Compound; Space group; Case; Functional; Remark; Calculated band gap [eV]; measured
NiBiTe; P3m1; (11-20) surface, 8.0 Å film; PBEsol+DMFT; -; 0.00; -
(101) HfV2Ga4 surface; I4/mmm; d_slab = 16.0 Å; vdW-DF3-opt1; -; 0.00; bulk HfV2Ga4 (I4/mmm): band gap = 0 eV (a metal, no gap)
Al5GaP4As2; Cm; -; LDA; -; 1.27; -
SrZnSn2; P2_1/m; -; r2SCAN; -; 0.00; -
(101) V4Fe5Al surface; P4/mmm; d_slab = 11.1 Å; PBEsol; doubtful; 0.00; -
(10-10) Ti5In surface; P-62m; d_slab = 13.1 Å; HSE06; -; 0.00; -
(10-10) La3Pt2CuIn3 surface; P-62m; d_slab = 6.7 Å; HISS; -; 0.00; -
SrH2F4; Fddd; -; TPSSh; -; 9.12; -
Pd4Pt4Si; Cm; -; PBEsol; -; 0.00; -
(010) YBiO4 surface; C2/c; d_slab = 11.0 Å; HSE06; -; 2.67; -
(11-20) delafossite copper aluminum oxide surface; R-3m; d_slab = 10.0 Å; HSE06; -; 3.06; -
Ru2PtAl3; Cmmm; (100) surface, 8.4 Å film; r2SCAN; -; 0.00; -
(001) Ni2SeTe2 surface; P-1; d_slab = 9.9 Å; r²SCAN+rVV10; -; 0.00; -
LaNiCu2; R3m; -; HSE06; -; 0.00; -
FrKScAgCl6; F-43m; -; HSE06; -; 4.96; -
ScSCl; Pmmn; atomically thin sheet, number of layers: 1; TPSS; -; 2.25; -
CaHgI2; R-3m; (11-20) surface, 6.6 Å film; N12; -; 3.31; -
cadmium metastannate (CdSnO3); R3c; -; r2SCAN; -; 1.50; CdSnO3 (perovskite): band gap = 3.0 eV
MnCo2; Cmcm; (001) surface, 9.7 Å film; LDA; -; 0.00; -
Ca2CdSbBi; Cmc21; (100) surface, 4.7 Å film; HISS; -; 1.24; -
(010) SrLaCuSe3 surface; P2_1/m; d_slab = 8.2 Å; HISS+SOC; -; 2.81; -
Ga2PSb; I-42d; -; LDA; doubtful: the result may owe much to the strain of another method's geometry; 0.60; -
YbCuAs2; P4/nmm; -; BLYP; 4f levels left out; 0.00; -
CaAlAsO; P6_3mc; -; HISS; -; 3.20; -
K6O2Se; P-31m; (11-20) surface, 13.8 Å film; PBEsol; -; 0.87; -
(11-20) Mg2Zn3S3Te2 surface; R3m; d_slab = 4.1 Å; HSEsol; -; 3.86; -
LaIrGe; -; (001)-oriented slab, ~10 Å thick, indexed on the ordered crystal's axes, outermost La replaced by Sc; PBEsol; -; 0.00; -
(11-20) LaAuAsH surface; P3m1; d_slab = 10.8 Å; sX-LDA; -; 0.26; -
(11-20) InAl4N2P3 surface; R3m; d_slab = 7.3 Å; HSE06; -; 1.93; -
Hf2TaSe4Te2; C2/m; atomically thin sheet, number of layers: 1; HSE06+D3(BJ); -; 0.00; -
IrPdZnSn; I-4m2; -; PBEsol+DMFT; -; 0.00; -
Na4InBr5; -; (100)-oriented slab, ~14 Å slab cut parallel to {310} of the cubic parent structure, with K occupying the outermost Na sites; HISS; -; 2.99; -